Benchmark for fluorite CdF2

Longitudinal speed of sound: calculated: DFT-PBEsol 4.887 km/s; vdW-DF3-opt2 4.81 km/s; optB88-vdW 4.636 km/s; rVV10 4.82 km/s; revPBE+D3 4.59 km/s; vdW-DF2 4.66 km/s; DFT (LDA) 5.118 km/s; DFT-PBE 4.61 km/s; SCAN 5.02 km/s; DFT-r2SCAN 4.994 km/s; MS2 4.89 km/s; OFR2 4.91 km/s; RPBE 4.3 km/s; LAK 5.17 km/s | experiment: 4.829 km/s (fluorite, 295 K, Hill average of single-crystal constants, ultrasonic pulse)
Lattice thermal conductivity at 300 K: calculated: PET-OMAD-S+D3(BJ) (machine-learned potential) 4.28 W/(m K); PET-OMat-S+D3(BJ) (machine-learned potential) 3.524 W/(m K); DFT-PBEsol 3.783 W/(m K); DFT-r2SCAN 4.5 W/(m K); Boltzmann equation in r²SCAN 4.46 W/(m K); r²SCAN+D3(BJ) 5.516 W/(m K); PET-MAD-S 1.6 (machine-learned potential) 4.619 W/(m K); PET-OMAD-S (machine-learned potential) 3.474 W/(m K) | experiment: 4.3 W/(m K) (thermal conductivity, 300 K); 4.4 W/(m K) (thermal conductivity, 300 K, steady-state longitudinal heat flow)
Shear modulus: calculated: MACE-MPA-0 (machine-learned potential) 23.21 GPa; revTPSS 32 GPa; MS2 32.5 GPa; PBE0 31.5 GPa; OFR2 32.8 GPa; revPBE+D3 27.2 GPa; DFT-PBE 27.05 GPa; DFT (LDA) 35.92 GPa; revPBE 22.3 GPa; HSEsol 35.1 GPa; DFT-PBEsol 31.65 GPa; DFT-r2SCAN 35 GPa; BEEF-vdW 25.6 GPa; DFT-HSE06 30.9 GPa | experiment: 33.01 GPa (fluorite, 295 K, Hill average of single-crystal constants, ultrasonic pulse); 33 GPa; 32.62 GPa (fluorite, 295 K, Hill average of single-crystal constants, ultrasonic pulse)